DFT results

Task: estimate the DFT-PBEsol result for IrCu (P4/mmm, No. 123).
Answer: lowest optical phonon at the zone centre (negative if imaginary) 175.4 cm⁻¹, resistivity from phonons at 300 K (in the basal plane) 13.56 μΩ cm, resistivity from phonons at 300 K (along c) 17.42 μΩ cm, electron-phonon coupling constant λ 0.619 and electrons' mean free path at 300 K 3.587 nm

Measurements on unstrained Na2Se (Fm-3m) find a volume of 26.31 Å³/atom (diffraction).
Task: estimate the DFT (LDA) result for antifluorite Na2Se ((110)-plane biaxial strain: -1%).
Answer: volume 24.4 Å³ per atom

Q: What does PET-MAD-S 1.6 (machine-learned potential) give for TiTaCu2 (Fm-3m, No. 225) (remark: without LO-TO splitting)?
A: The highest zone-center phonon is 226 cm⁻¹.

Task: estimate the HSEsol result for CaCN2 (R-3m).
Answer: calculated smallest direct gap 5.490 eV